1. monoclinic Co₂Na₇O₆ in C2/c, monoclinic: r2SCAN+D3 Co spin moment 2.48 Bohr magnetons, O spin moment 0.26 Bohr magnetons
2. cooperite (PtS): SCAN heat of formation -0.58 eV/atom; vs measured: formation enthalpy = -81.6 kJ/mol, or -0.423 eV/atom (cooperite)
3. cubic perovskite TlMnCl3 in Pm-3m: optB88-vdW cell parameter a 4.987 Å; vs measured: a = 5.025 Å (X-ray powder photographs)
4. iridarsenite (IrAs₂) in P2₁/c, monoclinic: optB86b-vdW cell volume per atom 17.8 Å3/atom; vs measured: volume = 17.34 Å³/atom (diffraction)